Simulation summary

WMo2 in I4/mmm, (001) surface, 14.1 Å thin film | PET-OMAD-S (machine-learned potential) | surface formation energy: 3.57 J m⁻²
Sn3STe2 in P-3m1, (10-10) surface, 15.0 Å thin film | r2SCAN (remark: doubtful: it includes the strain energy of another functional's geometry) | surface formation energy: 0.24 J m⁻²
Ga5AlPAs5 in Pm, neutral arsenic on the gallium site (As_Ga) (site 5 of 5), 24 atoms per supercell | PBE+D3(BJ) (remark: doubtful) | total spin magnetic moment of the cell: 0.000 Bohr magnetons
TaMoCN in P-6m2, (11-20) surface, 5.4 Å thin film | PET-OMAD-S (machine-learned potential) | surface formation energy: 1.41 J m⁻²
calcium bromide chloride in P2/m, (110) surface, 14.2 Å thin film | r2SCAN | EA: 2.06 eV
SnSiO4 in Cmmm, (010) surface, 12.9 Å thin film | PBE (remark: doubtful: it includes the strain energy of another functional's geometry) | surface formation energy: 1.04 J m⁻²
TaVN2 in Imm2, (100) surface, 4.3 Å thin film | PBE | vacuum work function: 3.98 eV
zinc-blende scandium nitride, (110) surface, 5.1 Å thin film | PBE | valence band maximum below the vacuum level: 3.43 eV
FeNiB2 in Pmn21, (100) surface, 4.6 Å thin film | r2SCAN (remark: doubtful) | calculated band gap: 0.00 eV
GaAlAsSb in R3m, (11-20) surface, 10.6 Å thin film | HSE06@PBE | calculated band gap: 1.07 eV
BPC2 in P2221, (110) surface, 14.3 Å thin film | vdW-DF-cx | valence band maximum below the vacuum level: 5.13 eV
C2/c ferrous metasilicate clinopyroxene, (001) surface, 9.9 Å thin film | PBE0 | valence band maximum below the vacuum level: 6.27 eV
Ti2N2ClBr, neutral chlorine on the bromine site (Cl_Br) in a sheet, 24 atoms per supercell | PBEsol (remark: doubtful) | EA: 5.67 eV
InGa3Se3S in P3m1, neutral gallium vacancy defect (Vac_Ga) (site 3 of 3), pure-element reservoirs, 32-atom supercell | PBE+D3(BJ) | defect formation enthalpy ΔH_f: 2.49 eV
In3Se2S in Cm, nanosheet, 2 ML | optB88-vdW | calculated lowest direct band-gap energy E_dir: 1.208 eV
InAl2 in P-3m1 | LDA | electronic density of states near the Fermi level (within about 0.4 eV): 0.427 states/eV per atom
rock-salt LiCl in Fm-3m, (001) surface, 7.7 Å film | HSE06@PBE | valence band maximum below the vacuum level: 7.99 eV
quartz-type germanium dioxide, (0001) surface, 11.4 Å thin film | RPBE (remark: doubtful: it includes the strain energy of another functional's geometry) | surface formation energy: 0.57 J m⁻²
demicheleite-(I) (bismuth sulfoiodide), (010) surface, 8.3 Å thin film | PET-MAD-S 1.6 (machine-learned potential) | surface formation energy: 0.28 J m⁻²
zinc-blende indium phosphide in F-43m, (110) surface, 10.5 Å thin film | PBE | EA: 4.13 eV [experimental value: electron affinity 4.4 eV ((110) face, derived from the photoelectric threshold)]
rock-salt hafnium nitride, (001) surface, 4.5 Å thin film | PBE | electronic density of states near the Fermi level (within about 0.2 eV): 0.486 states/eV per atom
W5Ge2Si8 in I4mm | PBEsol | formation energy per atom: -0.35 eV per atom
SnSiGe2 in P1, neutral Si vacancy (site 2 of 3), 24-atom cell | LDA | mean outward NN displacement Δr around the defect: -0.538 Å | largest atomic shift in the host crystal: 2.135 Å
Si3GeSn2 in Cm, (010) surface, slab thickness 8.2 Å, H-passivated | PBEsol | calculated lowest direct band-gap energy E_dir: 0.843 eV
SnGeBi4Te8 in C2/m, nanosheet, 1L | PBE0@PBE | EA: 3.84 eV
PbGeCTe in P3m1, nanosheet, 2 ML | LDA | vacuum work function: 3.65 eV
Cu3Al4 in C2/m | PET-MAD-S 1.6 (machine-learned potential) | bulk modulus B: 106 GPa
ScAl2InO6 in R3 | MACE-MPA-0+D3(BJ) (machine-learned potential) | elastic stiffness coefficient c44: 88.71 GPa | highest zone-center phonon frequency of the computed cell: 681.5 cm-1 | mixing enthalpy with respect to R3 ScAl3O6 and R3 ScIn3O6: 53.23 meV per atom | Poisson's ratio ν_H in the Hill approximation: 0.294 | longitudinal wave velocity of the polycrystalline aggregate: 8.074 km s⁻¹ | polycrystalline shear wave velocity: 4.361 km s⁻¹
tungstenite (tungsten disulfide) in P63/mmc, with +2.4% equibiaxial strain applied parallel to (0001) | r²SCAN+rVV10 | calculated largest gap near E_F: 0.814 eV | calculated occupied-unoccupied gap: 0.814 eV [experimental value: unstrained WS2 (2H, P63/mmc): band gap 1.35 eV (single crystal, 300 K, indirect, optical absorption)]
In2NP, (100)-oriented film, ca. 8 Å thick, in the ordered crystal's own setting, outermost P sites occupied by As | PBEsol | valence band maximum below the vacuum level: 5.22 eV
Bi2IBr in C2/m | r²SCAN+D3(BJ) | ρ: 6.745 g/cm3 | mean nearest-neighbor separation: 2.995 Å | lattice parameter a: 13.95 Å | b-axis lattice constant: 4.310 Å | cell length c: 10.70 Å | β (conventional cell): 107.0 degrees
IrCoSi2 in P21 | PBEsol | shortest interatomic distance: 2.327 Å